Formula; Space group; Case; experiment; Functional; Volume per atom [Å³/atom]
beta-LiAg; Pm-3m, #221; -; volume 15.90 Å³/atom (diffraction); PBEsol; 15.1
Hg2TeSe; P3m1, #156; (2+2) SL; -; Stillinger-Weber (force field); 30.8
K2TeCl6 (potassium hexachlorotellurate); Fm-3m, #225; -; volume 28.96 Å³/atom (diffraction); r2SCAN; 29.0
MgCdSeS; Pc, #7; (2+2) SL; -; PBEsol; 25.3
ZrBr2Cl2; P2, #3; (2+2) SL; -; LDA; 27.7
SrSeS; Cmmm, #65; (1+1) SL; -; PBEsol; 27.1
CoNiSi4; P4/mmm; -; -; PET-OMat-S (machine-learned potential); 12.9
CdHgZn2Se4; P3m1; 1 + 1 superlattice; -; PET-OMat-S (machine-learned potential); 26.9
K2SeBr6 (potassium hexabromoselenate); Fm-3m, #225; -; volume 30.91 Å³/atom (diffraction); r2SCAN; 32.1
calcite-type indium orthoborate; R-3c, #167; -; volume 10.36 Å³/atom (296 K, diffraction); MACE-MPA-0 (machine-learned potential); 10.9
Sr2ZrSnO6; P4/mmm, #123; -; -; rigid-ion Morse (force field); 13.9
Mg2CdAsP; P-4m2; 2 + 2 superlattice; -; PBE+D3; 20.9